At the r2SCAN meta-GGA level, GaAlNAs (P2221) (+1% biaxial strain in the (010) plane) shows an a-axis lattice constant of 5.080 Å, a b-axis length of 4.986 Å, a c of 5.115 Å, a density of 4.758 g/cm³, a mean nearest-neighbour (NN) spacing of 2.105 Å and a shortest Ga nearest-neighbour distance of 2.110 Å.
According to r2SCAN meta-GGA, AlCd₂NO₂ (Cmc2₁) has an a-axis lattice constant of 10.16 Å, a b-axis length of 5.965 Å, a c of 5.477 Å, a density of 5.959 g/cm³, a mean nearest-neighbour (NN) spacing of 1.940 Å and a N–neighbour distance averaged over the 2 closest atoms of 1.851 Å.
According to r2SCAN+rVV10, PdSeO₃ (P2₁/m) (-1.6% biaxial strain in the (001) plane) has an a-axis lattice constant of 3.811 Å, a b-axis length of 6.264 Å, a c of 6.281 Å, a density of 5.223 g/cm³, a mean nearest-neighbour (NN) spacing of 1.781 Å and a shortest Pd nearest-neighbour distance of 2.009 Å. In experiments on PdSeO3 (P21/m), a = 3.888, b = 6.417, c = 6.105 Å (single crystal, 193 K, single-crystal X-ray diffraction, on the paper's own axes).
At the r2SCAN meta-GGA level, In₃Ru (P4₂/mnm) shows an a-axis lattice constant of 7.022 Å, a c of 7.298 Å, a density of 8.224 g/cm³ and a mean nearest-neighbour (NN) spacing of 2.669 Å. Measurements on it find a = 7.003, c = 7.247 Å (diffraction).
According to r2SCAN meta-GGA, rock salt MgTe (at 2 GPa) has an a-axis lattice constant of 5.872 Å, a density of 4.984 g/cm³, a mean nearest-neighbour (NN) spacing of 2.936 Å, a shortest Mg nearest-neighbour distance of 2.936 Å, a maximum first-shell bond length around magnesium of 2.936 Å and a dilatation ΔV/V of -3.591 %. When MgTe (wurtzite, P63mc) at ambient pressure is measured, the density is 3.85 g/cm³.
According to r2SCAN meta-GGA, ZnAg₂GeTe₄ (I-42m) has an a-axis lattice constant of 6.149 Å, a c of 12.96 Å, a density of 5.859 g/cm³ and a mean nearest-neighbour (NN) spacing of 2.674 Å.
At the r2SCAN meta-GGA level, Ni₂Si₃ (P6₃/mmc) shows an a-axis lattice constant of 3.654 Å, a c of 11.07 Å, a density of 5.230 g/cm³ and a mean nearest-neighbour (NN) spacing of 2.309 Å.
At the HSE06 hybrid DFT level, Al₄InP₅ (R3m) (at 1.5 GPa) shows an a-axis lattice constant of 3.907 Å, a c of 47.95 Å, a density of 2.968 g/cm³, a mean nearest-neighbour (NN) spacing of 2.368 Å, a shortest P nearest-neighbour distance of 2.341 Å and a maximum first-shell bond length around phosphorus of 2.532 Å.
At the r2SCAN meta-GGA level, ZnAgAu₂ (P4/mmm) (at 9 GPa) shows an a-axis lattice constant of 2.953 Å, a density of 15.13 g/cm³, a mean nearest-neighbour (NN) spacing of 2.699 Å, a shortest Ag nearest-neighbour distance of 2.850 Å, a maximum first-shell bond length around silver of 2.953 Å and a dilatation ΔV/V of -5.698 %.
At the r2SCAN meta-GGA level, SnNi₂Zr₂ (Cmmm) shows an a-axis lattice constant of 4.021 Å, a b-axis length of 13.14 Å, a c of 3.321 Å, a density of 7.920 g/cm³, a mean nearest-neighbour (NN) spacing of 2.576 Å and a shortest Ni nearest-neighbour distance of 2.453 Å.
According to DFT (PBEsol), NiAs-type NbS (P63/mmc) has an a-axis lattice constant of 3.254 Å, a c of 6.599 Å, a density of 6.859 g/cm³ and a mean nearest-neighbour (NN) spacing of 2.500 Å. As measured, it has a = 3.32, c = 6.46 Å (NiAs type, 298 K).
At the r2SCAN meta-GGA level, BeHF (I212121) (-3% biaxial strain in the (100) plane) (remark: doubtful: two programs disagree under PBEsol) shows an a-axis lattice constant of 4.066 Å and a perpendicular strain ε_⊥ along the (100) normal of 0.177 %.
According to HSE06 hybrid DFT, 15R-SiC (+1.6% uniaxial strain along [11-20]) has an a-axis lattice constant of 3.078 Å, a c of 37.66 Å, a density of 3.202 g/cm³, a mean nearest-neighbour (NN) spacing of 1.883 Å, a shortest C nearest-neighbour distance of 1.882 Å and a maximum first-shell bond length around carbon of 1.896 Å. Measurements on unstrained SiC (15-layer polytype, R3m) find a = 3.08, c = 37.7 Å. Measurements on unstrained SiC (15R, R3m) find a density of 3.21 g/cm³.
According to DFT (PBEsol), Na2Ba (P63/mmc) has an a-axis lattice constant of 7.180 Å, a c of 11.72 Å, a density of 2.327 g/cm³ and a mean nearest-neighbour (NN) spacing of 3.760 Å. Measurements on Na2Ba (P63/mmc) find a = 7.393, c = 11.999 Å (diffraction).
According to r2SCAN+rVV10, 2H-MoTe₂ (-2% biaxial strain in the (0001) plane) has an a-axis lattice constant of 3.475 Å, a c of 14.36 Å, a density of 7.765 g/cm³, a mean nearest-neighbour (NN) spacing of 2.711 Å, a shortest Te nearest-neighbour distance of 2.711 Å and a maximum first-shell bond length around tellurium of 2.711 Å. When unstrained MoTe2 (2H (α), P63/mmc) is measured, the density is 7.8 g/cm³. When unstrained MoTe2 (2H, P63/mmc) is measured, a = 3.519, c = 13.964 Å (slightly Te-deficient, MoTe2-x with x 0.01-0.1).
According to r2SCAN meta-GGA, AgIr₂Y₂ (Immm) has an a-axis lattice constant of 4.427 Å, a b-axis length of 5.822 Å, a c of 8.046 Å, a density of 10.73 g/cm³ and a mean nearest-neighbour (NN) spacing of 2.698 Å.